1. Sm$_{2}$Hg$_{2}$W$_{3}$O$_{12}$(SO$_{4}$) (P1): the Bethe-Salpeter equation (on r2SCAN's bands) binding energy of the lowest singlet exciton by the Bethe-Salpeter equation 1.098 eV, height of the first bright exciton above the lowest singlet 136 meV, separation of the lowest singlet from the first that isn't dark 0.000 meV, height of the lowest singlet exciton above the lowest triplet 624.1 meV
2. BeXeF$_{2}$ (C222$_{1}$): the Bethe-Salpeter equation (on r2SCAN's bands) binding energy of the lowest singlet exciton by the Bethe-Salpeter equation 1.062 eV, height of the lowest singlet exciton above the lowest triplet 98.0 meV, best-polarised oscillator strength of the first bright exciton 6.9 per nm³, total oscillator strength of the first bright exciton 4.58 per nm³, separation of the lowest singlet from the first that isn't dark 0.000 meV, height of the first bright exciton above the lowest singlet 0.000 meV
3. Dy$_{4}$Mg$_{2}$ZrGeO$_{12}$ (P$\bar{1}$), gap: G0W0: the Bethe-Salpeter equation (on r2SCAN's bands) binding energy of the lowest singlet exciton by the Bethe-Salpeter equation 1.026 eV, height of the first bright exciton above the lowest singlet 0.000 meV, separation of the lowest singlet from the first that isn't dark 0.000 meV, total oscillator strength of the first bright exciton 0.12 per nm³, best-polarised oscillator strength of the first bright exciton 0.4 per nm³, height of the lowest singlet exciton above the lowest triplet 150.9 meV
4. Na$_{9}$RhSi$_{6}$O$_{18}$ (R3): the Bethe-Salpeter equation (on r2SCAN's bands) binding energy of the lowest singlet exciton by the Bethe-Salpeter equation 2.150 eV, height of the lowest singlet exciton above the lowest triplet 494.0 meV, separation of the lowest singlet from the first that isn't dark 728 meV
5. Na$_{3}$LiFeH$_{6}$ (R$\bar{3}$c): the Bethe-Salpeter equation (on r2SCAN's bands) binding energy of the lowest singlet exciton by the Bethe-Salpeter equation 1.503 eV, height of the first bright exciton above the lowest singlet 1185 meV, separation of the lowest singlet from the first that isn't dark 1098 meV, total oscillator strength of the first bright exciton 0.13 per nm³, best-polarised oscillator strength of the first bright exciton 0.4 per nm³, height of the lowest singlet exciton above the lowest triplet 481.2 meV
6. Sn(NH$_{3}$)ICl (P1): the Bethe-Salpeter equation (on r2SCAN's bands) binding energy of the lowest singlet exciton by the Bethe-Salpeter equation 0.634 eV, height of the first bright exciton above the lowest singlet 0.000 meV, separation of the lowest singlet from the first that isn't dark 0.000 meV, total oscillator strength of the first bright exciton 5.67 per nm³, best-polarised oscillator strength of the first bright exciton 17.0 per nm³, height of the lowest singlet exciton above the lowest triplet 580.1 meV
7. tin dioxide (P4$_{2}$/mmc): the Bethe-Salpeter equation (on r2SCAN's bands) binding energy of the lowest singlet exciton by the Bethe-Salpeter equation 0.718 eV, height of the lowest singlet exciton above the lowest triplet 230.5 meV, separation of the lowest singlet from the first that isn't dark 558 meV, height of the first bright exciton above the lowest singlet 558 meV [experiment: SnO2 (P42/mnm): exciton binding = 0.03 eV (from the exciton spectra)]
8. Sc2(SeO3)3 (P63/m): the Bethe-Salpeter equation (on r2SCAN's bands) binding energy of the lowest singlet exciton by the Bethe-Salpeter equation 1.074 eV, height of the first bright exciton above the lowest singlet 78 meV, separation of the lowest singlet from the first that isn't dark 78 meV
9. SnF$_{3}$ (R$\bar{3}$): the Bethe-Salpeter equation (on r2SCAN's bands) binding energy of the lowest singlet exciton by the Bethe-Salpeter equation 0.972 eV, height of the first bright exciton above the lowest singlet 0.000 meV, separation of the lowest singlet from the first that isn't dark 0.000 meV, total oscillator strength of the first bright exciton 2.65 per nm³, best-polarised oscillator strength of the first bright exciton 7.9 per nm³, height of the lowest singlet exciton above the lowest triplet 785.3 meV
10. K2Cu3Se2Br (R-3m): the Bethe-Salpeter equation (on r2SCAN's bands) binding energy of the lowest singlet exciton by the Bethe-Salpeter equation 0.356 eV, height of the first bright exciton above the lowest singlet 0.000 meV, separation of the lowest singlet from the first that isn't dark 0.000 meV, total oscillator strength of the first bright exciton 1.78 per nm³, best-polarised oscillator strength of the first bright exciton 2.7 per nm³, height of the lowest singlet exciton above the lowest triplet 25.0 meV
11. Na2CaNb4O8 (P-62m), gap: G0W0: the Bethe-Salpeter equation (on r2SCAN's bands) binding energy of the lowest singlet exciton by the Bethe-Salpeter equation 0.199 eV, separation of the first bright exciton from the lowest singlet 0.000 meV, separation of the lowest singlet from the first that isn't dark 0.000 meV, total oscillator strength of the first bright exciton 1.59 per nm³, best-polarised oscillator strength of the first bright exciton 2.4 per nm³
12. Ca$_{2}$Al$_{3}$O$_{6}$ (I$\bar{4}$3m), gap: G0W0: the Bethe-Salpeter equation (on r2SCAN's bands) binding energy of the lowest singlet exciton by the Bethe-Salpeter equation 0.650 eV, separation of the first bright exciton from the lowest singlet 0.000 meV, separation of the lowest singlet from the first that isn't dark 0.000 meV, total oscillator strength of the first bright exciton 4.29 per nm³, best-polarised oscillator strength of the first bright exciton 4.3 per nm³, height of the lowest singlet exciton above the lowest triplet 901.2 meV
13. Ge(TeO3)2 (P21/c): the Bethe-Salpeter equation (on r2SCAN's bands) binding energy of the lowest singlet exciton by the Bethe-Salpeter equation 0.888 eV, height of the lowest singlet exciton above the lowest triplet 540.1 meV, best-polarised oscillator strength of the first bright exciton 8.3 per nm³, total oscillator strength of the first bright exciton 2.75 per nm³, separation of the lowest singlet from the first that isn't dark 0.000 meV, height of the first bright exciton above the lowest singlet 0.000 meV
14. Ba$_{3}$PdO$_{4}$ (Immm): the Bethe-Salpeter equation (on r2SCAN's bands) binding energy of the lowest singlet exciton by the Bethe-Salpeter equation 1.513 eV, height of the lowest singlet exciton above the lowest triplet 412.1 meV, best-polarised oscillator strength of the first bright exciton 1.3 per nm³, total oscillator strength of the first bright exciton 0.43 per nm³, separation of the lowest singlet from the first that isn't dark 1224 meV, height of the first bright exciton above the lowest singlet 1234 meV
15. CsSr$_{2}$I$_{5}$ (Cmcm): the Bethe-Salpeter equation (on r2SCAN's bands) binding energy of the lowest singlet exciton by the Bethe-Salpeter equation 1.030 eV, height of the first bright exciton above the lowest singlet 232 meV, separation of the lowest singlet from the first that isn't dark 0.000 meV, total oscillator strength of the first bright exciton 0.49 per nm³, best-polarised oscillator strength of the first bright exciton 1.5 per nm³, height of the lowest singlet exciton above the lowest triplet 99.0 meV
16. Na3NbO4 (C2/c): the Bethe-Salpeter equation (on r2SCAN's bands) binding energy of the lowest singlet exciton by the Bethe-Salpeter equation 1.840 eV, height of the lowest singlet exciton above the lowest triplet 484.6 meV, best-polarised oscillator strength of the first bright exciton 0.6 per nm³, total oscillator strength of the first bright exciton 0.19 per nm³, separation of the lowest singlet from the first that isn't dark 42 meV, height of the first bright exciton above the lowest singlet 371 meV